Sc4C3 (I-43d, cubic) | a search for hops corrected in HSE06 (with a learned potential, which alone relaxed some or all structures) | lowest barrier to long-range interstitial Cu migration with the HSE06 hybrid functional: 0.341 eV
In7NbSe20 (P1) | r2SCAN+rVV10 | G-modulus: 11 GPa | E: 27 GPa
CeThN2 (R-3m, rhombohedral) | r2SCAN | average volume per atom: 17.1 Å³/atom
CaHgF4 (P4/mmm, tetragonal) | HSE06 | calculated Eg: 4.48 eV
In8Mo(PF6)7F6(101) (P-1, triclinic) | r2SCAN | surface energy γ: 0.07 J m-2
Nb8Rh23Ag (P4/mmm) | r2SCAN | average volume per atom: 14.6 Å³/atom
La2CuAl7 (I4/mmm) | r2SCAN | heat of formation: -0.46 eV per atom
Ca2Ni3Si2(001) (Pmma, orthorhombic), nonmagnetic calculation | r2SCAN | surface energy γ: 1.08 J m-2
MoCoPt2 (P4/mmm, tetragonal) | r2SCAN | G-modulus: 118 GPa | E: 306 GPa
Zr6Si2O15(010) (Cm, monoclinic) | r2SCAN | surface energy γ: 1.74 J m-2
Mn2Fe3Ga3 (Pmmm, orthorhombic) | r2SCAN | elongation ratio of the Wulff shape: 1.081 | flatness of the crystal's equilibrium form: 1.18 | mean surface energy of the equilibrium morphology: 1.52 J m-2 | formation energy of a 5 nm nanoparticle: 0.026 eV per atom | particle sphericity from the Wulff construction: 0.92
HfAsSe (Immm, orthorhombic) | TASK | calculated Eg: 0.00 eV
CaPdO2 (C2/m, monoclinic) | r2SCAN | total magnetic moment per atom: 0.00 Bohr magnetons per atom
Li2Mn3I8 (R-3m, rhombohedral) | r2SCAN+rVV10 | average volume per atom: 32.8 Å³/atom
OsSi(211) (Pm-3m, cubic) | r2SCAN | surface energy γ: 2.20 J m-2
Li2BaSiTe4 (I-42m) | HSE06 | calculated Eg (direct): 1.41 eV | density ρ: 4.53 g/cm³ | decomposition energy ΔEd (compound minus competing phases): -26 meV/atom
Li3FeCr2O6 (C2/m) | r2SCAN | average volume per atom: 8.8 Å³/atom
In3GeO6(111) (Cmc21, orthorhombic) | r2SCAN | surface energy γ: 0.46 J m-2
ZrNi2B2(112) (I4/mmm, tetragonal), nonmagnetic calculation | r2SCAN | work function Φ: 4.44 eV
2H-NbSe2(0001) | rev-vdW-DF2 | work function Φ: 5.77 eV; vs experimental value: NbSe2 (P63/mmc): work function 5.9 eV
Cu9In11Se20 (I-4, tetragonal) | HSE06 | calculated fundamental gap including spin–orbit effects: 0.35 eV
MgCd3Se4 (I-42m) | HSE06 | calculated Eg: 2.04 eV
BeP2 (C2/c, monoclinic), Fe dopant on a P site (Fe_P) | the study of a defect (r2SCAN, against HSE06's band edges) | defect formation energy at mid-gap under the most favorable growth conditions: 3.02 eV
La5In2 (Ibam) | r2SCAN | heat of formation: -0.40 eV per atom